Computed values

orthorhombic InGaPSb in P2221 by MACE-MPA-0 (machine-learned potential) -> energy of formation -0.2 eV/atom
1T-MoTe2 by BEEF-vdW (remark: without LO-TO splitting) -> top optical phonon 239 cm-1; vs experiment: MoTe2 (P63/mmc): highest zone-centre phonon = 290 cm⁻¹ (micro-Raman)
tetragonal LiCu2BiS4 in I-42m, biaxially strained by -1.5% in the (001) plane by DFT-LDA -> density of states within about 0.2 eV of the Fermi level 0.467 states/eV per atom
Zn3CdO2SeS in P1 by GGA-PBEsol -> mean electron mass 0.09 m_e
Ta2Ti3C2N3 in P3m1, on the lattice of Ta2Mo3C2N3 by r²SCAN -> mean distance to the nearest neighbour 2.191 Å, mean distance from the Ti site to its 6 nearest neighbours 2.193 Å
cubic TaMnCoAl in F-43m, pressure: 4.5 GPa by PET-OMat-S+D3(BJ) (machine-learned potential) -> volume 12 Å³/atom
monoclinic SrCu2Sn2 in C2/m by HSE -> volume 23 Å³/atom
LiSrZrAu in F-43m by HSE -> calculated band gap 0.0 eV
La2InS4Cl in C2/m by r²SCAN -> volume 24 Å³/atom
Hg4S3Se in Cm by HISS -> calculated band gap 0.6 eV
orthorhombic YTiAg4 in Cmmm by r²SCAN -> density of states within about 0.2 eV of the Fermi level 0.380 states/eV per atom, spin polarisation near the Fermi level 0.55 %, largest spin moment on one atom 1.076 μB, Drude plasma energy (mean over directions) 3.526 eV, resistivity times mean free path, ρλ (mean over directions) 21.28 10⁻¹⁶ Ω m²
monoclinic Ag3BiS4 in C2/m by GGA-PBEsol -> volume 20 Å³/atom
tetragonal MgAs2 in I4122 by r²SCAN -> lattice constant a 7.937 Å, lattice constant c 4.597 Å, density 3.995 g/cm³, mean distance to the nearest neighbour 2.529 Å, shortest distance from As to its first shell of neighbours 2.460 Å, longest distance from As to its first shell of neighbours 2.666 Å
monoclinic BeMg3SeTeS2 in Cm by GGA-PBEsol -> lowest optical phonon at the zone centre (negative if imaginary) 58.12 cm⁻¹, mean electronic relative permittivity 5.106, long-wavelength refractive index (mean over directions) 2.260
tetragonal VPd2Au in P4/mmm by GGA-PBEsol -> density of states within about 0.2 eV of the Fermi level 0.844 states/eV per atom, mean Fermi velocity 4.260 10⁵ m/s, shear modulus (Hill average) 64.70 GPa, Young's modulus (Hill average) 175.1 GPa, elastic constant C11 319.5 GPa, elastic constant C12 122.5 GPa
tetragonal Cs2MnCl5Br in I4mm by optB88-vdW -> calculated band gap 1.1 eV